| Crystal | Space group | Case | Theory | Remark | Result | measured |
|---|---|---|---|---|---|---|
| LuTaS4 | C2/c, #15 | under uniaxial strain of +1.5% in the [001] direction | GGA-PBEsol | - | energy difference ΔE with respect to the unstrained lattice 1.828 meV/atom; uniaxial normal stress (compression negative) 1.936 GPa | - |
| gamma-TiAl | P4/mmm, #123 | - | r2SCAN+SOC | - | basal-plane resistivity scaling figure of merit (ρ0λ) 8.546 10⁻¹⁶ Ω m²; out-of-plane (c-axis) ρλ product 10.81 10⁻¹⁶ Ω m² | - |
| Sc5SbBi4 | Immm, #71 | - | r2SCAN+rVV10 | - | volume 26 Å^3/atom | - |
| Zr3MoS4Se2Te2 | P1, #1 | - | rVV10 | doubtful: it relaxed to a cell whose proportions differ from the given one's by over 8% | formation enthalpy -1.0 eV per atom | - |
| RhCo2Sn | P4/mmm | - | HSEsol | - | lowest optical phonon frequency at Γ (imaginary shown as negative) 131.7 1/cm | - |
| CaRuO4 | I41/a | +1% biaxial strain in the (001) plane | optB88-vdW | - | magnetic moment per atom 0.0 μ_B/atom | - |
| SrMoF6 | R-3, #148 | - | r²SCAN | - | spin polarisation of the electronic states near the Fermi level 100 %; maximum spin magnetic moment on a single atom 1.296 μ_B | - |
| NaIO3 | Pmn2_1, #31 | - | DSH | - | calculated E_gap 4.3 eV | - |
| GaAl3N4 | R3m, #160 | - | HSE | - | calculated E_gap 4.2 eV | GaAl3N4 (alloy, P63mc): band gap = 5.2 eV (film, doped, 295 K, photoluminescence) |
| Ga3Al2AsSb4 | R3m | -0.8% uniaxial strain along [0001] | PET-MAD-S 1.6 (machine-learned potential) | - | lowest optical phonon frequency at Γ (imaginary shown as negative) 33.73 1/cm | - |
| Nb4InC2O | P-6m2, #187 | - | SevenNet-l3i5 (machine-learned potential) | - | compression modulus 196 GPa | - |
| Ti4Pt4GeSi3 | I-42m | - | GGA-PBEsol | - | formation enthalpy -1.0 eV per atom | - |
| CsAgTe | P63/mmc | - | GGA-PBEsol | - | mass per unit volume 5.651 g/cm³; average nearest-neighbor distance 3.133 Å; cell length a 4.773 Å; cell parameter along the c axis 10.97 Å; Cs-site bond length averaged over the 12 nearest neighbours 3.888 Å | - |
| Pd2Fe7 | P-31m, #162 | - | LAK | - | magnetic moment per atom 2.4 μ_B/atom | - |
| Mg5CdPt4Au2 | I4/mmm, #139 | under 15 GPa | r²SCAN | - | lowest optical phonon frequency at Γ (imaginary shown as negative) 75.87 1/cm | - |
| AlBN2 | R3m, #160 | under 3 GPa | DFT-LDA | - | calculated lowest direct band-gap energy E_dir 3.976 eV | - |
| Pt5AlSi | P4/mmm, #123 | - | MS-PBEl | - | volume 15 Å^3/atom | - |
| Ge2Si | P-3m1, #164 | -0.75% isotropic strain within the (0001) plane | GFN1-xTB (tight binding) | - | energy difference ΔE with respect to the unstrained lattice 1.303 meV/atom; mean biaxial stress (tension positive) -1.212 GPa | - |
| Ca4Pt2FeNiN2 | I4/mmm, #139 | -1.6% isotropic strain within the (001) plane | r²SCAN | - | cell length a 6.901 Å; cell parameter along the c axis 7.212 Å; mass per unit volume 6.701 g/cm³; average nearest-neighbor distance 2.304 Å; minimum first-shell distance around N 1.803 Å; maximum distance from N to its first-shell neighbors 1.803 Å | - |
| TiCoSb | P4/nmm | - | GGA-PBEsol | - | near-Fermi-level density of states (DOS, window half-width ≈ 0.2 eV) 0.491 states/eV per atom; isotropic shear modulus μ (Hill approximation) 58.72 GPa; Young's modulus (Voigt–Reuss–Hill average) 155.2 GPa; c11 210.4 GPa; c12 102.1 GPa; c13 103.0 GPa | TiCoSb (half-Heusler, F-43m): Young's modulus = 196 GPa (polycrystal, PEM) |
| CaB2C2 | Pnnm, #58 | - | HSE | - | formation enthalpy -0.2 eV per atom | - |
| Li3MoO3F3 | R3 | - | GGA-PBEsol | without LO-TO splitting | top zone-centre optical mode 917 1/cm | - |
| BaAuZn2Ga | Imm2, #44 | - | r²SCAN | - | mass per unit volume 7.916 g/cm³; average nearest-neighbor distance 2.792 Å; cell length a 4.668 Å; length of lattice vector b 4.711 Å; cell parameter along the c axis 10.20 Å; Au-site bond length averaged over the 4 nearest neighbours 2.644 Å | - |
| Cs2Li2ThO4 | C2/m, #12 | lattice fixed to that of Rb2Li2ThO4 | r2SCAN0 | - | calculated E_gap 5.0 eV | - |
| SrPdH6 | R-3m, #166 | under uniaxial strain of -0.75% in the [0001] direction | r²SCAN | - | energy difference ΔE with respect to the unstrained lattice 0.101 meV/atom; uniaxial normal stress (compression negative) -0.413 GPa | - |
| GeSi3 | P-6m2, #187 | -3% isotropic strain within the (0001) plane | r2SCAN-L | - | energy difference ΔE with respect to the unstrained lattice 27.69 meV/atom; mean biaxial stress (tension positive) -7.235 GPa | - |
| Mg4TaNbN6 | Cm, #8 | +1.6% isotropic strain within the (100) plane | PET-OMAD-S (machine-learned potential) | - | volume 13 Å^3/atom | - |
| SnGeSi6 | Pm | +1.5% shear strain between [100] and [001] | r2SCAN+SOC | - | energy difference ΔE with respect to the unstrained lattice 0.710 meV/atom; σ_shear 0.689 GPa | - |
| BaCu2HfS4 | I222 | +2.4% uniaxial strain along [100], other dimensions held | GLLB-SC | - | calculated lowest direct band-gap energy E_dir 3.178 eV | - |
| La3CuGe3 | Imm2 | -2% biaxial strain in the (001) plane | GGA-PBEsol | - | near-Fermi-level density of states (DOS, window half-width ≈ 0.2 eV) 0.778 states/eV per atom; energy difference ΔE with respect to the unstrained lattice 8.365 meV/atom; mean biaxial stress (tension positive) -2.914 GPa | - |
| Ba2LaNbO6 | I4/m, #87 | under uniaxial strain of +1.6% in the [100] direction | PET-OMAD-S (machine-learned potential) | without LO-TO splitting | top zone-centre optical mode 733 1/cm | - |
| NiSnSeS2 | C2/m, #12 | - | r2SCAN+rVV10 | - | Ni-site bond length averaged over the 4 nearest neighbours 2.281 Å | - |